Simulation summary

BaSrHfTiO6 in #216 by PET-MAD-S 1.6 (machine-learned potential) -> volume 13.3 Å^3/atom
zinc metastannate in #155 by HSE06@PBE -> computed energy gap 3.00 eV; vs observed: ZnSnO3 (R-3): optical gap 3.7 eV (at an unstated temperature, by optical absorption)